First-principles data

In2GaAl3P6 (P3m1) was studied in HSE, where its computed smallest direct gap equals 2.005 eV.
Sc2SbTe (R-3m) was studied in HSE, where its elastic constant C13 equals 49.87 GPa, its elastic constant C33 equals 104.0 GPa, its elastic constant C44 equals 55.45 GPa, its Poisson's ratio (Hill average) equals 0.254, its longitudinal speed of sound in a polycrystal equals 4.699 km/s and its transverse speed of sound in a polycrystal equals 2.699 km/s.
As measured, CdGeP2 (I-42d) has a band gap of 1.8 eV (chalcopyrite, 298 K). chalcopyrite CdGeP2 was studied in GGA-PBEsol, where its computed smallest direct gap equals 0.826 eV.
Within r²SCAN, monoclinic ZnCaBa2C4O12 (Pm, No. 6) is found to have a mean distance from the Zn site to its 7 nearest neighbours of 2.247 Å.
Experiment gives unstrained SiO2 (low quartz, P3121) a thermal conductivity of 6 W/(m K) (single crystal, in the basal plane, 298 K) and a thermal conductivity of 10.4 W/(m K) (single crystal, along c, 298 K). Experiment gives unstrained SiO2 (low-quartz, P3121) a thermal conductivity of 7.6 W/(m K) (298 K, average over crystal directions). Within PET-OMat-S+D3(BJ) (machine-learned potential), alpha-quartz SiO2 (P3221) (+0.5% uniaxial strain along [0001]) is found to have a mean lattice thermal conductivity at 300 K of 7.220 W/(m K), a lattice thermal conductivity across the c axis at 300 K of 5.332 W/(m K), a lattice thermal conductivity along the c axis at 300 K of 11.00 W/(m K) and a mean lattice thermal conductivity at 300 K with a single isotope of each element of 7.238 W/(m K).
As measured, unstrained GaCuO2 (rhombohedral delafossite, R-3m) has a highest zone-centre phonon of 729 cm⁻¹ (Raman spectroscopy). delafossite GaCuO2 (R-3m, No. 166) (+1% biaxial (10-10) strain at constant perpendicular cell length) was studied in PET-OMat-S+D3(BJ) (machine-learned potential) (remark: without LO-TO splitting), where its highest zone-center phonon frequency equals 670 cm-1.
tetragonal GaPt2Zr2Sb (I-42d, No. 122) (pressurized to 1 GPa) was studied in HSE, where its computed band gap equals 1.44 eV.
Within HSE, tetragonal Bi2Ca2Sr2S (I4/mmm, No. 139) (-4.5% uniaxial strain parallel to [001]) is found to have a lowest optical phonon at the zone centre (negative if imaginary) of 35.85 cm⁻¹.